At the HSE06 hybrid DFT level, YLuAu6 (Pmm2) shows a computed bandgap of 0.00 eV.

According to HSE06 hybrid DFT, TaRh5 (Cmmm) has a computed bandgap of 0.00 eV.

In experiments on YTaO4 (P2/c), the optical gap is 5.1 eV (at an unstated temperature, from absorption and luminescence, on a powder). At the HSE06 hybrid DFT level, M'-YTaO4 ([100]–[010] shear strain: +2.4%) shows a computed bandgap of 5.77 eV.

At the SOGGA11 level, Ti3SbO2 (P-3m1) (at 3 GPa) shows a computed bandgap of 0.00 eV.

According to r2SCAN meta-GGA, ordered In0.5Ga1.5Al2NAs3 (Cm) (at the lattice parameters of InGa3Al4N2P6) has a computed bandgap of 0.00 eV.

According to HSE06 hybrid DFT, CoPd4Ni2Au (P4mm) has a computed bandgap of 0.00 eV.

At the PBEsol0 level, AgCuHgSnTe4 (I-4) ([100] axis strained uniaxially by -1.5%) (remark: doubtful: the run may have ended in a false, metastable or unconverged electronic or spin state) shows a computed bandgap of 0.19 eV.

At the HSE06 hybrid DFT level, CoCu3 (Cmcm) (magnetic ordering: 90° spiral) shows a computed bandgap of 0.00 eV.

According to r2SCAN meta-GGA, LaVSe4 (I41/a) has a computed bandgap of 0.60 eV.

As measured, N2 (Pa-3) has an optical gap of 8.5 eV (film, 6 K, VUV absorption). According to rVV10, α-N (Pa-3) ([110] axis strained uniaxially by -3.6%) has a computed bandgap of 6.96 eV.

At the vdW-DF2 level, BaAg2SnSe3Te (P1) (-3% biaxial strain in the (001) plane, other dimensions held) shows a computed bandgap of 0.21 eV.

According to HSE06 hybrid DFT, K5AuO2Se (P4/mmm) has a computed bandgap of 2.63 eV.